Crystal	Space group	Case	Method	Remark	Result	expt.
SrLa2Al2Ge4	P-1	C2/m order	DFT (PBEsol)	-	computed band gap 0.0 eV	-
Ta₂MnIn	No. 123	-	M06-SX	doubtful	mean Fermi velocity 6.361 10⁵ m/s	-
In₆AlAs₆P	No. 160	-3% biaxial strain in the (0001) plane	HSE06 hybrid DFT	-	computed band gap 0.8 eV	-
Zr₃Sn	No. 194	-	MACE-MPA-0 (machine-learned potential)	-	volume 22 Å³/atom	Zr3Sn (Pm-3n): volume 22.31 Å³/atom (diffraction)
Sc₃Sn	No. 221	on the lattice of Ti3Sn	HSE06 hybrid DFT	-	density of states within about 0.2 eV of the Fermi level 0.891 states/eV per atom; mean Fermi velocity 4.112 10⁵ m/s	-
WNi₂	No. 12	-	r2SCAN meta-GGA	-	density of states within about 0.2 eV of the Fermi level 0.816 states/eV per atom	-
NaSbTe2	Amm2	P1 order with 50% unlike pairs	r2SCAN meta-GGA	-	energy relative to the C2/c order 8.582 meV/atom	-
PtAg₂CuIn₂	No. 156	-	optB86b-vdW	doubtful: it includes the strain energy of another functional's geometry	energy of formation -0.1 eV/atom	-
CsCl-type YbZn	-	-	rVV10	doubtful: the average over energy may be far from the value at the Fermi level itself, and can even change the other way	density of states within about 0.2 eV of the Fermi level 1.734 states/eV per atom	-
CaAu₄P₂	No. 65	-	PET-MAD-S 1.6 (machine-learned potential)	-	lowest optical phonon at the zone centre (negative if imaginary) 43.01 cm⁻¹	-
alpha-O	C2/m	-	rVV10	-	mean electron mass 2.38 m_e	-
Ag2AlFeCl6I2	P1	spins alternating (010) planes	HSE06 hybrid DFT	-	computed smallest direct gap 2.601 eV; largest spin moment on one atom 3.958 μB	-
gray arsenic	No. 166	-	PET-OMat-S+D3(BJ) (machine-learned potential)	-	lowest optical phonon at the zone centre (negative if imaginary) 171.0 cm⁻¹	-
NdCuSi	P4/nmm	-	BEEF-vdW	doubtful: the cell isn't fully relaxed	density of states within about 0.2 eV of the Fermi level 2.058 states/eV per atom; spin polarisation near the Fermi level 80.87 %; largest spin moment on one atom 3.229 μB	-
SrMgAl₄	No. 191	-	vdW-DF-cx	-	density of states within about 0.2 eV of the Fermi level 0.490 states/eV per atom	-
ScPdSn₂	No. 129	on the lattice of GdPdSn2	DFT (PBEsol)	-	computed band gap 0.0 eV	-